Calculated properties

crystal	symmetry	case	experimental value	theory	remark	result
α-Rh2O3	-	using the r²SCAN-relaxed structure	band gap 1.4 eV (I)	LC-ωPBE	-	calculated bandgap 8.35 eV
Ni2SiO4	Fd-3m	-	a = 8.043 Å (γ (spinel), 296 K, X-ray diffraction)	r2SCAN+D3	-	a-axis length 8.022 Å
Ni2MnIn	Fm-3m	-	formation enthalpy -97.99 kJ/mol, or -0.2539 eV/atom (298 K, direct reaction calorimetry)	LDA	-	heat of formation 0.00 eV per atom
NdB6	Pm-3m	-	C11 469 GPa (single crystal, 200 K, ultrasonic), C12 73 GPa (single crystal, 200 K, ultrasonic)	SCAN	-	isotropic shear modulus 118 GPa; polycrystalline Young's modulus E 292 GPa; Poisson coefficient ν in the isotropic approximation 0.236; elastic constant C11 492 GPa; elastic constant C12 29.9 GPa; elastic constant C13 29.9 GPa
LaVI5O16	P21/c	-	-	PBE+U	-	a-axis length 7.632 Å; lattice parameter b 18.411 Å; unit cell dimension c 12.831 Å; lattice parameter β 124.17 deg
GdIn3	Pm-3m	-	-	BLYP	in its own antiferromagnetic order	magnetic moment 0.00 μ_B/atom
LiH	Fm-3m	-	formation enthalpy -21.61 kcal/mol (rock-salt, 298 K)	BEEF-vdW	-	heat of formation -0.43 eV per atom
orthorhombic LaGaO3	Pnma	on the r2SCAN structure	-	r2SCAN with independent particles and HSE06's gap, at long wavelengths	-	index of refraction (n) 2.06; optical anisotropy Δn 0.0292
demicheleite-(I) (BiSI)	Pnma	at the r2SCAN+rVV10 geometry	optical gap 1.58 eV (light polarised E perpendicular to c)	mTASK	-	calculated bandgap 2.88 eV
CaTaO2N	Pmc21	-	-	HSE06	-	heat of formation -2.48 eV per atom
β-BeI2	-	-	BeI2 (phase not stated): formation enthalpy -192.5 kJ/mol, or -0.665 eV/atom (298.15 K)	r2SCAN+rVV10, corrected for spin-orbit coupling	-	heat of formation -0.63 eV per atom
YLF (LiYF4)	-	-	-	PBE	-	heat of formation -3.76 eV per atom